crystal & space group & system & functional & shear elastic modulus [GPa] & tensile modulus [GPa] & lab value \\
\hline
VBi2AgO6 & Cc & - & DFT (r2SCAN) & 20.7 & 55 & - \\
Ba3Tl4Se5 & R-3m & - & r2SCAN+rVV10 & 12 & 31 & - \\
CsCl-type HgLu & Pm-3m & - & DFT (r2SCAN) & 34 & 89 & - \\
Fe2LaBaO6 & P4/mmm & - & r2SCAN+U & 95 & 241 & - \\
BaGeB2O6 & P1 & - & DFT (r2SCAN) & 48.2 & 121 & - \\
NiLiSi2 & Cmcm & - & DFT (r2SCAN) & 66 & 166 & - \\
SrIF & P4/nmm & - & r2SCAN+rVV10 & 17 & 41 & - \\
Rb2NaYF6 & Fm-3m & - & DFT-PBE & 18.4 & 46 & - \\
BaTiB2O6 & P63/m & no spin & r2SCAN+rVV10 & 30 & 82 & - \\
ReYbB4 & Cmmm & - & DFT (r2SCAN) & 198 & 460 & - \\
Sc4MgTl2S8 & P2/m & - & r2SCAN+rVV10 & 38 & 95 & - \\
OsRuTe4 & P21/c & - & DFT (r2SCAN) & 91.5 & 222 & - \\
AgKO2 & Pmmm & - & r2SCAN+rVV10 & 26 & 68 & - \\
Ga2ZnCu2Cr & P4/mmm & - & DFT (r2SCAN) & 28 & 77 & - \\
cubic perovskite ZnKF3 & Pm-3m & - & DFT-PBE & 33 & 85 & shear modulus 39.2 GPa (Voigt average of measured elastic constants) \\
La4GdS4Cl & C2/m & - & DFT (r2SCAN) & 36 & 93 & - \\
Ir3ErSi2 & Imma & - & DFT-PBE & 102.8 & 264 & - \\
CrFeLi2O4 & I-4m2 & - & r2SCAN+U & 106 & 256 & - \\
MnWN2 & Pbcm & - & DFT (r2SCAN) & 129 & 333 & - \\
rhombohedral GaF3 & - & - & r2SCAN+rVV10 & 53 & 119 & - \\
C14 Laves phase Mn2Hf & - & - & DFT-PBE & 35.2 & 99 & - \\
Cr4CoO10 & P42/mnm & - & r2SCAN+U & 115 & 297 & - \\
W2Ru5SnB2 & Cmmm & - & DFT-PBE & 86 & 231 & - \\
GaInO3 & P63/mmc & - & DFT-PBE & 72.9 & 191 & - \\